First-principles data

| Crystal | Symmetry | System | Functional | Remark | Result | experiment |
|---|---|---|---|---|---|---|
| FK2Te2Y | Cmmm | - | DFT-PBEsol | - | hole conductivity effective mass (directional harmonic mean) 0.533 m_e | - |
| fluorite ruthenium dioxide | - | - | DFT-PBE | - | calculated VBM–CBM gap 0.64 eV | RuO2 (P42/mnm): band gap 0 eV (a metal, no gap) |
| AlAsClCu | R3m | - | PBE+D3(BJ) | - | lattice constant a 3.053 angstrom; cell length c 25.71 angstrom; ρ 4.824 g cm⁻³; ⟨dNN⟩ 2.478 angstrom | - |
| SiSn | P63mc | - | DFT-PBE | - | formation enthalpy 0.17 eV atom⁻¹ | - |
| wurtzite indium arsenide | P63mc | - | PBE+D3 | without LO-TO splitting | maximum zone-center phonon frequency (no LO-TO splitting) 209 cm^-1 | InAs (P63mc): highest zone-centre phonon 217.2 cm⁻¹ (nanostructure, 78 K, Raman scattering) |
| TaNb | Pm-3m | - | DFT-PBE | - | volume 18.2 Å³ per atom | - |
| IrPt7 | Cmmm | - | DFT-PBE | - | calculated VBM–CBM gap 0.00 eV | - |
| Cr3LiO8 | Pnnm | ε_[001] = -1%, uniaxial | r2SCAN0 | not the ground state | largest atomic spin magnetic moment 2.429 μ_B | - |
| N3NbTa2 | P-6m2 | - | r2SCAN+rVV10 | - | density of states N(E) averaged over approximately EF ± 0.2 eV 0.036 states/eV per atom | - |
| GaLa2O6Sc | P-6m2 | - | SevenNet-0 (machine-learned potential) | - | minimum optical phonon frequency ω_min at the Γ point (imaginary modes negative) 77.73 cm^-1 | - |
| BiS4V | P-6m2 | ε_[1-100] = -1.2%, uniaxial | PBE+D3(BJ) | - | magnetic moment 0.13 μ_B/atom | - |
| Sr2CrVO6 | Fm-3m | - | PBE+U | - | lattice constant a 7.802 angstrom | - |
| CoMnBr4 | - | sheet | DFT-PBEsol | - | largest atomic spin magnetic moment 4.281 μ_B | - |
| Al8O8Se3Te | C2/m | - | DFT-PBE | doubtful | density of states N(E) averaged over approximately EF ± 0.4 eV 0.056 states/eV per atom | - |
| CdS3Sn | R-3 | - | DFT (r2SCAN) | - | calculated VBM–CBM gap 1.05 eV | - |
| hcp thallium | - | - | r2SCAN+D3(BJ) | - | minimum optical phonon frequency ω_min at the Γ point (imaginary modes negative) 32.75 cm^-1 | - |